Calculated properties

formula, symmetry, method, formation energy from the elements [eV per atom], expt.
Cu2NiSn, Fm-3m, PBEsol, 0.02, "Cu2NiSn (alloy, Fm-3m): formation enthalpy -56.39 kJ/mol (298 K, tin solution drop calorimetry)"